With DFT-r2SCAN, we obtain for CuMn2Sr2P2N [Immm, no. 71] a mass per unit volume of 4.75 g/cm^3 and a cohesive energy of 4.01 eV per atom.

Calculations on K3LiGeO4 [C2] with DFT-PBE yield a theoretical energy band gap of 3.2 eV.

Calculations on Pd5Ca [P6/mmm, no. 191] with DFT-PBE yield a theoretical energy band gap of 0.0 eV.

With DFT-r2SCAN, we obtain for KCuF3 [Pm-3m] a maximum local magnetic moment of 0.77 μB, a saturation magnetic polarisation J_s of 0.18 T, an absolute spin polarisation at the Fermi level of 100 % and a lowest energy among non-FM spin configurations, referenced to FM of 27.8 meV per magnetic atom. When KCuF3 (I4/mcm) is measured, the ordered moment is 0.49 μB (for Cu, neutron diffraction).

Calculations on TiGdNaO4 [Pnma, no. 62] with r²SCAN+U yield a mass per unit volume of 4.74 g/cm^3 and an energy relative to competing phases of 28 meV atom⁻¹.

With G0W0@HSE06, we obtain for cubic perovskite NiAgF3 [Pm-3m, no. 221] (start: HSE06) a G0W0 quasiparticle band gap with an HSE06 starting point of 4.83 eV, a G0W0/HSE06 lowest spin-allowed direct bandgap of 4.85 eV, a spin splitting of the conduction band edge (HSE06+G0W0) of 0.00 eV and a VBM spin splitting (G0W0, HSE06 starting point) of 0.00 eV.

Calculations on Zr2Fe2Li4O9 [Cmmm, no. 65] with r²SCAN+U yield a mass per unit volume of 4.15 g/cm^3 and an energy relative to competing phases of 28 meV atom⁻¹.

Calculations on HoNaO2 [R-3m, no. 166] with DFT-r2SCAN yield a mass per unit volume of 6.75 g/cm^3 and an energy relative to competing phases of 9 meV atom⁻¹.

With r²SCAN+rVV10, we obtain for B2O3 [R-3c, no. 167] a magnetization M of 0.0 Bohr magnetons per atom.

Calculations on Pt2Hf6O [I4/mmm, no. 139] with DFT-r2SCAN yield an enthalpy of formation of -1.1 eV per atom.

With DFT-HSE06, we obtain for WZnCa2O6 [I4/m, no. 87] a theoretical energy band gap of 4.7 eV.

Calculations on WCaSr2O6 [R3m, no. 160] with DFT-r2SCAN yield an enthalpy of formation of -3.0 eV per atom.

With DFT-r2SCAN, we obtain for Be2MnC2 [P-3m1, no. 164] a theoretical energy band gap of 0.0 eV.

With r²SCAN+U, we obtain for U5Ce2O13 [R-3m, no. 166] an enthalpy of formation of -3.7 eV per atom.

Calculations on Y2Pt3Si [P-1] with DFT-r2SCAN yield a mass per unit volume of 11.39 g/cm^3, an energy relative to competing phases of 35 meV atom⁻¹, a cohesive energy of 6.26 eV per atom and a DOS(E_F) of 0.42 per eV per atom.

With DFT-r2SCAN, we obtain for Sn2Fr4S5 [Cmc2_1, no. 36] a mass per unit volume of 4.74 g/cm^3 and an energy relative to competing phases of 38 meV atom⁻¹.

Calculations on Ti6Ca6GeF40 [C2/m, no. 12] with DFT-HSE06 yield a V/N of 18 Å3/atom.

With DFT-PBE, we obtain for orthorhombic MgSiN2 a shear elastic modulus of 104.7 GPa and a Young's modulus of elasticity of 261 GPa. In experiments on it, the shear modulus is 113 GPa (powder) and the Young's modulus is 281 GPa (powder).

With DFT-HSE06, we obtain for Ta2Sr2Ba4O11 [Amm2, no. 38] a magnetization M of 0.0 Bohr magnetons per atom.

Calculations on TiPO3F3 [P2_1/c, no. 14] with r²SCAN+rVV10 yield a shear elastic modulus of 21 GPa and a Young's modulus of elasticity of 49 GPa.

With r²SCAN+rVV10, we obtain for PbTl2Te2 [R3m, no. 160] a theoretical energy band gap of 0.1 eV.

Calculations on AuMg7 [C2/m, no. 12] with DFT-r2SCAN yield an enthalpy of formation of -0.1 eV per atom.

Calculations on Co3CaGe2 [P6/mmm, no. 191] with DFT-r2SCAN yield a mass per unit volume of 6.92 g/cm^3 and a cohesive energy of 4.17 eV per atom.

Calculations on BeZnS2 [Cm, no. 8] with DFT-r2SCAN yield a V/N of 17 Å3/atom.

Calculations on AlOF [Pmn2_1, no. 31] with DFT-r2SCAN yield a mass per unit volume of 3.67 g/cm^3, an energy relative to competing phases of 89 meV atom⁻¹ and a cohesive energy of 5.91 eV per atom.

Calculations on Fe2Ba2O5 [R-3m, no. 166] with r²SCAN+U yield an enthalpy of formation of -2.3 eV per atom.

With DFT-r2SCAN, we obtain for Be2OsScB2 [Cmmm, no. 65] (without spin polarization) a bulk modulus B_0 of 177 GPa.

Calculations on SmRbO2 [R-3m, no. 166] with DFT-r2SCAN yield a V/N of 18 Å3/atom. In experiments on SmRbO2 (R-3m), the volume is 18.23 Å³/atom (diffraction).

With DFT-r2SCAN, we obtain for Ni2GdS [Pnma, no. 62] a theoretical energy band gap of 0.0 eV.

With evGW0, we obtain for PtSr2H4 [I4/mmm, no. 139] a theoretical energy band gap of 1.8 eV.

Calculations on SnMn2Ba2As4 [P-4m2, no. 115] with DFT-r2SCAN yield a V/N of 26 Å3/atom.

Calculations on LuP3O9 [R32] with DFT-r2SCAN yield a V/N of 19 Å3/atom. In experiments on LuP3O9 (Cc), the volume is 14.19 Å³/atom (293 K, diffraction).